r²SCAN+D3(BJ) gives Ga3InSe4 in Cm, No. 8 (biaxially strained by +0.8% in the (100) plane) a volume of 26.0 Å³/atom.
SevenNet-l3i5 (machine-learned potential) gives TaW6 in Fmmm, No. 69 a formation energy of -0.04 eV/atom.
DFT-r2SCAN gives hcp Pd (remark: without LO-TO splitting) a highest zone-center phonon of 213 cm-1.
GFN1-xTB (tight binding) predicts that As3Ga4Sb in Pmm2, No. 25 has a volume of 25.3 Å³/atom.
WC predicts that La3LuO6 in R-3, No. 148 has a computed smallest direct gap of 3.787 eV.
DFT-r2SCAN predicts that AgZn in R-3m, No. 166 has a density of states within about 0.2 eV of the Fermi level of 0.269 states/eV per atom, a mean Fermi velocity of 12.56 10⁵ m/s, a shear modulus (Hill average) of 27.00 GPa, a Young's modulus (Hill average) of 74.54 GPa, an energy relative to the CsCl type structure of 17.36 meV/atom and a Poisson's ratio (Hill average) of 0.380.
PET-OMat-S (machine-learned potential) predicts that Ce2STe in P4/mmm, No. 123 (biaxially strained by +1% in the (100) plane) has an energy relative to the unstrained cell of 1.626 meV/atom and a mean in-plane stress, positive in tension of 0.892 GPa.
DFT-PBEsol predicts that Ge3N8Sn3 in R-3m, No. 166 has a formation energy of 0.05 eV/atom.
DFT-PBEsol predicts that zinc-blende MnN in F-43m, No. 216 (biaxially strained by -1% in the (110) plane) (remark: without LO-TO splitting) has a highest zone-center phonon of 547 cm-1.
DFT-PBEsol gives spinel LiO4V2 (-1.5% [001] uniaxial strain) a volume of 9.6 Å³/atom. In the lab, unstrained LiO4V2 (Fd-3m) shows a volume of 10.00 Å³/atom (295 K, diffraction).
DFT-r2SCAN predicts that C2HfSi in P3m1, No. 156 (+1% [0001] uniaxial strain) has a computed band gap of 1.42 eV.
DFT-PBEsol gives layered hexagonal NSc (initial structure: wurtzite) a volume of 13.2 Å³/atom. In experiments on NSc (Fm-3m), the volume is 10.94 Å³/atom (diffraction).